rhombohedral In3ScTe6 (No. 146) was studied in r2SCAN+rVV10, where its elastic shear modulus equals 14 GPa and its elastic modulus equals 39 GPa.
Within r2SCAN, InB3O6 (P63mc) is found to have a B0 of 141 GPa.
Within r2SCAN, orthorhombic MoCeN2 (No. 62) is found to have a DFT-r2SCAN adsorption energy of atomic hydrogen of -1.12 eV.
Within r2SCAN+rVV10, monoclinic SnGa6Te10 (No. 5) is found to have a net spin moment of 0.00 μB per atom.
Within r2SCAN+rVV10, tetragonal Bi4Y5Te (No. 87) is found to have a net spin moment of 0.00 μB per atom.
Within r2SCAN, rhombohedral TlIn7As8F48 (No. 148) is found to have a ΔHf of -2.26 eV per atom.
chalcopyrite ZnGeAs2 (I-42d) was studied in HSE06+D3, where its calculated electronic band gap equals 1.27 eV. Experimentally, ZnGeAs2 (I-42d) has a band gap of 1.15 eV (chalcopyrite, at Γ).
tetragonal CuNaSe (No. 129) was studied in r2SCAN+rVV10, where its ΔHf equals -0.72 eV per atom.
Within r2SCAN, anti-CdI2-type dititanium oxide(01-11) surface is found to have a *CO adsorption energy ΔE from r2SCAN of -3.313 eV.
hexagonal Co2Ca2Cl (No. 194) was studied in r2SCAN, where its B0 equals 54 GPa.
WC-type tungsten mononitride was studied in r2SCAN, where its B0 equals 402 GPa. In experiments on WN (P-6m2), the bulk modulus is 383 GPa.
Within r2SCAN, tetragonal BeCo5Ti2B2 (No. 127) is found to have a density of 7.08 g/cm³, an energy above the convex hull of competing phases of 7 meV per atom, an atomisation energy per atom of 5.38 eV per atom and an electronic density of states at the Fermi level N(EF) of 0.33 per eV per atom.
Within r2SCAN, tetragonal AlCuZr4(110) surface (No. 123) is found to have a surface energy of 1.75 J/m2.
tetragonal Co15Mg16Ge16As (No. 121) was studied in r2SCAN, where its largest atom-resolved magnetic moment equals 1.13 μB, its net magnetization equals 0.00 T and its magnitude of the spin polarization at the Fermi level equals 0.00 %.
Mg4AuIn2 (I4/mmm) was studied in r2SCAN+rVV10, where its B0 equals 53 GPa.
Ni3Sn-type Ni3Zr(20-21) surface (spin polarisation off) was studied in PBEsol, where its surface energy equals 2.46 J/m2.